Calculated properties

rVV10 run on tetragonal PdNi₂Sn [P4/mmm] finished: density of states within about 0.4 eV of the Fermi energy = 0.762 states/eV per atom
r2SCAN meta-GGA run on monoclinic Hf₂Ti₆C₅ [Cm], point defect v_{Ti} (q = 0) (site 3 of 4), 26 atoms/cell finished: average displacement of first-nearest-neighbor atoms away from the defect site = 0.109 Å, displacement d_max of the most displaced host atom = 0.147 Å
rVV10 run on PtSeTe [P-3m1], neutral Te-on-Pt antisite (next to 3 Se and 3 Te), 36-atom cell finished: density of states within about 0.4 eV of the Fermi energy = 0.384 states/eV per atom
DFT (PBEsol) run on L12 FePt₃ [Pm3̄m] (remark: not the ground state) finished: density of states within about 0.4 eV of the Fermi energy = 1.107 states/eV per atom, spin polarisation in the vicinity of the Fermi level = -40.36 %, max. atomic spin moment ms = 3.246 Bohr magnetons [observed: ordered moment = 3.3 μB (Cu3Au type, for Fe, atomically ordered, neutron diffraction)]
r2SCAN meta-GGA run on monoclinic Fe₂IrRh₃Pt₃ [Cm] (remark: not the ground state) finished: net magnetization = 1.03 μB/atom
optPBE-vdW run on WC-type ZrSe [P6̄m2] finished: average volume per atom = 20.5 Å3/atom
r2SCAN meta-GGA run on (1 1 0) cubic double perovskite Ba₂YMoO₆ surface, d_slab = 11.8 Å finished: density of states within about 0.2 eV of the Fermi energy = 0.533 states/eV per atom
r2SCAN+rVV10 run on TiNi2 [P63/mmc] finished: density of states within about 0.4 eV of the Fermi energy = 1.265 states/eV per atom
DFT (PBEsol) run on monoclinic Pb₃S₂Se [Cm], point defect v_{Se} (q = 0) (site 2 of 2), pure-element reservoirs, 36-atom supercell (remark: doubtful) finished: defect formation enthalpy ΔHf = 1.64 eV
LDA (VWN) run on trigonal P [P3̄m1], sheet, 1 layer thick finished: computed band gap = 1.85 eV [observed: P (black phosphorus (phosphorene), Cmce): band gap = 2.0 eV (monolayer, direct, approximate)]
HSE06 hybrid DFT run on tetragonal Ir₄Co [I4/m] (remark: doubtful: it includes the strain energy of another functional's geometry) finished: enthalpy of formation = -0.06 eV per atom
r2SCAN meta-GGA run on (0 0 1) monoclinic Mg₄Co surface [C2/c], d_slab = 3.9 Å finished: net magnetization = 0.29 μB/atom
DFT-LDA run on V3Cr2Ru [P4/mmm], (101) surface, 11.0 Å film finished: density of states within about 0.2 eV of the Fermi energy = 0.947 states/eV per atom
DFT (PBEsol) run on rhombohedral Y₈CTe₃S₃ [R3̄m], point defect Hᵢ (q = 0), pure-element reservoirs, 30-atom supercell finished: defect formation enthalpy ΔHf = -0.65 eV
r2SCAN+SOC run on tetragonal HgZnSe₂ [I4̄2d], point defect Cu_{Hg}, 1/10 substitution finished: ΔE_sub = 0.61 eV
HSE06 hybrid DFT run on (1 0 0) orthorhombic Ta₂VRu₅ surface [Pbam], d_slab = 10.7 Å (remark: doubtful: it includes the strain energy of another functional's geometry) finished: surface energy σ = 3.28 J m⁻²
r2SCAN+D3(BJ) run on YRu4Sn6 [I-42m], In substituting for Sn (site 1 of 2), 1 in 18 finished: ΔE_sub = 0.79 eV
r2SCAN+SOC run on rhombohedral PtCu₆ [R3̄m], point defect v_{Pt} (q = 0), 28-site supercell, μ_Cu at the Cu-rich limit (remark: doubtful: it includes the strain energy of another functional's geometry) finished: defect formation enthalpy ΔHf = 1.08 eV
r2SCAN meta-GGA run on monoclinic Zn₆S₅Se [C2], point defect v_{S} (q = 0) (site 2 of 3), 36 atoms/cell finished: computed max. energy gap near EF = 2.543 eV, computed energy separation between the highest filled and lowest empty states = 2.543 eV
HSE06 hybrid DFT run on Sr2Ag3In6 [P-62m], (10-10) surface, 21.9 Å film (remark: doubtful) finished: density of states within about 0.2 eV of the Fermi energy = 0.307 states/eV per atom
DFT (PBEsol) run on monoclinic Y₈FeGa₂ [C2/m] finished: average volume per atom = 25.1 Å3/atom
PET-OMat-S (machine-learned potential) run on Fe4Pt3Ni [P4/mmm], (110) surface, 7.5 Å film finished: surface energy σ = 2.19 J m⁻²
DFT (PBEsol) run on cubic TaMoNiAl [F4̄3m] finished: Hill shear modulus = 73.00 GPa, Hill Young's modulus EH = 195.2 GPa, elastic constant C11 = 292.3 GPa, elastic constant C12 = 153.1 GPa, elastic constant C44 = 75.38 GPa, ν (Hill average) = 0.337
r2SCAN+D4 run on Ca2GaSi [Amm2], (010) surface, 8.8 Å film finished: density of states within about 0.2 eV of the Fermi energy = 0.405 states/eV per atom
TM run on monoclinic B₅As₃Sb₂ [C2] (remark: doubtful: it includes the strain energy of another functional's geometry) finished: enthalpy of formation = 0.16 eV per atom
TM run on orthorhombic CoPSe [Pca2₁] (remark: doubtful) finished: hole effective mass (harmonic mean over directions) = 0.422 m0
DFT (PBEsol) run on orthorhombic Li₂AgI₃ [Cmc2₁] finished: εs = 5.4
r2SCAN+D3(BJ) run on orthorhombic Ru₂Cl₅Br [Amm2], point defect Te_{Cl} (site 1 of 3), 1/20 substitution finished: lattice parameter a = 5.675 Å, lattice parameter b = 10.50 Å, cell parameter along the c axis = 6.257 Å, average of the 2 shortest interatomic distances from the doping site = 2.517 Å, change in cell volume per atom = 0.482 %
DFT (PBEsol) run on monoclinic AgNi₃In [C2/m] finished: lattice parameter a = 12.28 Å, lattice parameter b = 4.897 Å, cell parameter along the c axis = 4.657 Å, crystal density = 9.715 g/cc, mean nearest-neighbor separation = 2.499 Å, β (conventional cell) = 103.1 deg
DFT-LDA run on CaB2SnO6 [R-3] finished: average volume per atom = 10.7 Å3/atom [observed: volume = 10.96 Å³/atom (diffraction)]
HISS run on (0 0 1) cubic MnTiF₆ surface [Fm3̄m], d_slab = 7.9 Å (remark: doubtful: it includes the strain energy of another functional's geometry) finished: surface energy σ = 0.25 J m⁻²
optPBE-vdW run on rhombohedral Ti₅Al₂CN₂ [R3̄m], point defect v_{Ti} (q = 0) (next to 3 C), pure-element reservoirs, 40-atom supercell (remark: doubtful: it includes the strain energy of another functional's geometry) finished: defect formation enthalpy ΔHf = 5.33 eV